When beta-K2SO4-type thallium selenate is calculated with r²SCAN, the lattice constant a is 8.008 Å, the lattice constant b is 5.874 Å and the lattice constant c is 11.257 Å. In the lab, it shows a = 7.939, b = 6.084, c = 10.965 Å (diffraction, on the paper's own axes).
When matlockite-type strontium fluorochloride is calculated with HSEsol, the lattice constant a is 4.079 Å and the lattice constant c is 6.903 Å. Experiment gives SrClF (P4/nmm) a = 4.11 Å (E0_1 type).
We ran PBE on holmium orthoferrite (HoFeO3) (remark: of the electrons alone, at long wavelengths) and found that its refractive index is 3.43 and its birefringence is 0.224. In experiments on HoFeO3 (Pnma), the size of the birefringence is 0.042 (orthorhombic perovskite, at 633 nm).
When tetragonal Tl2Ba2CaCu2O8 (Tl-2212) in I4/mmm is calculated with LDA, the lattice constant a is 3.763 Å and the lattice constant c is 29.444 Å. Experimentally, Tl2Ba2CaCu2O8 (I4/mmm) has a = 3.855, c = 29.318 Å (O8+delta).
We ran rVV10 on tetragonal DyVO4 (dysprosium vanadate) in I41/amd and found that its isotropic shear modulus is 50.2 GPa, its isotropic Young's modulus is 134 GPa, its isotropic Poisson's ratio is 0.336, its elastic constant C11 is 251 GPa, its elastic constant C12 is 48.5 GPa and its elastic constant C13 is 84.8 GPa. As measured, it has a C11 of 242 GPa (tetragonal I4_1/amd, 298 K, Brillouin scattering) and a C12 of 50 GPa (tetragonal I4_1/amd, 298 K, Brillouin scattering).
We ran r2SCAN+D4, under hydrostatic pressure on scheelite-type barium tungstate in I41/a and found that its bulk modulus is 65 GPa. As measured, it has a bulk modulus of 57 GPa (scheelite, powder x-ray diffraction under pressure).
We ran PBE on hexagonal Ce7Ni3 in P63mc and found that its energy of formation is -0.17 eV per atom.
We ran RPBE on Cs2ZnGe3Se8 in P212121 (remark: it relaxed far from the starting structure) and found that its lattice constant a is 7.889 Å, its lattice constant b is 14.972 Å and its lattice constant c is 18.385 Å. In experiments on Cs2ZnGe3Se8 (P212121), a = 7.576, b = 12.619, c = 17.654 Å (293 K, diffraction, on the paper's own axes).
We ran MACE-MPA-0 (a learned potential that was trained on PBE), at its own relaxed structure and not DFT's on AlB2-type manganese diboride in P6/mmm and found that its volume is 7.1 Å³ per atom. In the lab, it shows a volume of 7.92 Å³/atom (diffraction).
When downeyite (selenium dioxide) is calculated with PBE0, the volume is 15.6 Å³ per atom. Experiment gives SeO2 (P42/mbc) a volume of 14.65 Å³/atom (173 K, diffraction).
We ran rVV10 on TaCl3 in C2/m and found that its energy of formation is -1.36 eV per atom. Experimentally, TaCl3 (phase not stated) has a formation enthalpy of -553.5 kJ/mol (298 K).
When rutile-type manganese(II) fluoride is calculated with HSE06+D3 (remark: D3 may have made this false; the highest of several in any direction), the LO phonon at Γ is 503 cm⁻¹.
When distorted-rutile niobium dioxide in I41/a is calculated with LAK, the bulk modulus is 218 GPa. In the lab, it shows a bulk modulus of 230 GPa (distorted rutile (alpha), powder, equation of state from x-ray diffraction).
We ran CAM-B3LYP on hexagonal K2ReH9 (potassium nonahydridorhenate) in P-62m (using the r²SCAN-relaxed structure) and found that its theoretical least direct gap is 9.57 eV.
When monoclinic Rb4Ge(P2S6)2 in C2/c is calculated with r2SCANh, the theoretical band gap is 3.25 eV. When Rb4Ge(P2S6)2 (monoclinic) is measured, the band gap is 3.0 eV.
When K2Mn(SO4)2·2H2O in P-1 is calculated with vdW-DF-cx, the volume is 11.9 Å³ per atom. When it is measured, the volume is 11.94 Å³/atom (diffraction).